## VWSeSTe2 in P3m1, #156, superlattice with 1/1 periodicity
PBE+D3(BJ) results
density of electronic states g(E) within roughly 0.4 eV on either side of the Fermi level: 0.333 states/eV per atom
spin polarization near E<sub>F</sub>: -24.93 %
largest on-site spin moment: 0.747 μB

## 1T-HfS<sub>2</sub>
PBE+D3(BJ) results
volume per atom: 22 Å³/atom

## AuNiPdSn in P3m1
PET-OMat-S (machine-learned potential) results
E<sub>form</sub>: -0.1 eV atom⁻¹

## OTl<sub>2</sub>, freestanding sheet, bilayer, parallel stacking, Tl over Tl
r2SCAN results
electron affinity χ: 3.9 eV

## Sb<sub>2</sub>Se<sub>2</sub>Te, freestanding sheet, bilayer, parallel stacking, Se over Se
r2SCAN+D3(BJ) results
IP: 5.5 eV

## PtS<sub>2</sub>, freestanding sheet, bilayer, one layer rotated by 180°, S over deeper-lying S
PBE+D3(BJ) results
remark: doubtful
IP: 5.7 eV

## FeI<sub>2</sub>, freestanding sheet
rev-vdW-DF2 results
density of electronic states g(E) within roughly 0.2 eV on either side of the Fermi level: 1.105 states/eV per atom
spin polarization near E<sub>F</sub>: -96.80 %
largest on-site spin moment: 3.362 μB

## ZrS2, sheet, two layers, parallel, S over Zr
SCAN results
electron affinity χ: 5.5 eV

## AsIn<sub>3</sub>Sb<sub>2</sub> in P3m1
HSE06 results
calculated band gap E<sub>g</sub>: 0.0 eV

## AsBrZn<sub>2</sub>, freestanding sheet, bilayer, one layer rotated by 180°, Br directly above Br
HSEsol results
electron affinity χ: 4.2 eV

## CrPI, sheet, two layers, turned 180°, P over Cr
rev-vdW-DF2 results
remark: doubtful
E<sub>vac</sub> − E<sub>F</sub>: 4.6 eV

## InSe, sheet, two layers, parallel, Se over Se
PBE+D3 results
calculated band gap E<sub>g</sub>: 1.2 eV

## ordered Mo<sub>0.5</sub>W<sub>0.5</sub>SiC<sub>2</sub> in P3m1, 1/1 superlattice
LDA results
volume per atom: 11 Å³/atom

## ordered Ga<sub>0.5</sub>Al<sub>0.5</sub>P in P3m1
PBEsol results
volume per atom: 20 Å³/atom

## Hf2Zr2H7O in Cmm2, 1 + 1 superlattice
PBE results
remark: doubtful
density of electronic states g(E) within roughly 0.4 eV on either side of the Fermi level: 0.291 states/eV per atom

## S<sub>2</sub>W, freestanding sheet, bilayer, parallel stacking, S over S
rev-vdW-DF2 results
electron affinity χ: 4.0 eV

## InN<sub>3</sub>Y<sub>2</sub> in Immm
PBE results
volume per atom: 14 Å³/atom

## AlO<sub>3</sub>Sb in Pm-3m
r2SCAN results
reciprocal of the direction-averaged inverse hole effective mass: 0.309 mₑ

## MoTe<sub>2</sub>, freestanding sheet, bilayer, parallel stacking, Te over Te
LDA results
adhesion energy between the two layers: 0.079 J/m²

## ordered W<sub>0.5</sub>Mo<sub>0.5</sub>S<sub>2</sub> in P-6m2
HSE03 results
calculated band gap E<sub>g</sub>: 1.2 eV
observed: W0.5Mo0.5S2 (alloy, P63/mmc): band gap 1.4 eV (photoluminescence at ambient conditions)

## C, freestanding sheet, parallel-stacked bilayer with C in the hollow position
r2SCAN results
remark: doubtful
E<sub>vac</sub> − E<sub>F</sub>: 4.3 eV

## Ba<sub>2</sub>Sb in I4/mmm
SCAN results
density of electronic states g(E) within roughly 0.4 eV on either side of the Fermi level: 0.530 states/eV per atom

## ordered Cd<sub>0.75</sub>Zn<sub>0.25</sub>Te<sub>0.5</sub>Se<sub>0.5</sub> in Pm
PET-OMAD-S+D3(BJ) (machine-learned potential) results
volume per atom: 29 Å³/atom

## CdMg3Se2S2 in Pm, 2 + 2 superlattice
r2SCAN results
reciprocal of the direction-averaged inverse hole effective mass: 0.708 mₑ

## CuI<sub>4</sub>In in P3m1
PBE+D3(BJ) results
density ρ: 6.021 g cm⁻³
avg. NN distance r<sub>NN</sub>: 2.933 Å
cell length a: 4.090 Å
lattice parameter c: 13.06 Å
mean separation ⟨d⟩ between copper and its 6 closest neighbors: 2.807 Å

## ordered Mg<sub>0.5</sub>Cd<sub>0.5</sub>O in P4/mmm
SevenNet-0 (machine-learned potential) results
volume per atom: 12 Å³/atom

## Al<sub>2</sub>CuS<sub>4</sub>, freestanding sheet, bilayer, one layer rotated by 180°, S directly above S
PBE+D3(BJ) results
remark: doubtful
E<sub>vac</sub> − E<sub>F</sub>: 6.6 eV

## As<sub>2</sub>Mo<sub>2</sub>P<sub>2</sub>TaW in Pm, 1/1 superlattice
r2SCAN results
density of electronic states g(E) within roughly 0.4 eV on either side of the Fermi level: 0.443 states/eV per atom

## MoSe2, sheet, two layers, turned 180°, Se over a hollow
PBE+D2 results
calculated band gap E<sub>g</sub>: 1.2 eV

## ordered AlTe<sub>0.5</sub>Se<sub>0.5</sub>, freestanding sheet
PBE+D3(BJ) results
remark: doubtful
electron affinity χ: 3.6 eV

## ordered In<sub>0.5</sub>Sc<sub>0.5</sub>N in P3m1
MACE-MPA-0+D3(BJ) (machine-learned potential) results
volume per atom: 15 Å³/atom

## InMgNb<sub>6</sub> in Pm-3, 1/1 superlattice
PBE results
remark: doubtful: the average over energy may be far from the value at the Fermi level itself, and can even change the other way
density of electronic states g(E) within roughly 0.4 eV on either side of the Fermi level: 1.345 states/eV per atom